{"formula": "CdI2-type FeBr2", "sg": "P-3m1", "case": "spins up-up-down", "xc": "HSE06", "maximum local spin moment [μ_B]": 3.684, "measured": "FeBr2 (P-3m1): ordered moment = 3.9 μB (for Fe)"}
{"formula": "Co2NiSiO4", "sg": "Fmm2", "xc": "optB88-vdW", "maximum local spin moment [μ_B]": 2.254}
{"formula": "Cu₂CoSnS₄", "sg": "#42", "xc": "PBEsol", "maximum local spin moment [μ_B]": 1.842}
{"formula": "InMnGaCl₆", "sg": "#149", "case": "AFM stacking of FM (101̄0) layers", "xc": "vdW-DF-C09", "maximum local spin moment [μ_B]": 4.437}
{"formula": "paramelaconite (Cu₄O₃)", "case": "under biaxial strain of -0.8% in the (110) plane", "xc": "HSE06", "maximum local spin moment [μ_B]": 0.724, "measured": "Cu4O3 (I41/amd): ordered moment = 0.46 μB (for Cu, on Cu²⁺, the only magnetic site, by neutron diffraction, on a natural single crystal)"}
{"formula": "UPt", "sg": "#63", "xc": "WC", "remark": "doubtful: a label or description may not fit the structure that was computed", "maximum local spin moment [μ_B]": 0.761}
{"formula": "BaCaMnO₄", "sg": "#42", "xc": "LDA", "maximum local spin moment [μ_B]": 2.508}
{"formula": "Ba₃IrO₆", "sg": "#12", "xc": "PBEsol", "maximum local spin moment [μ_B]": 1.511}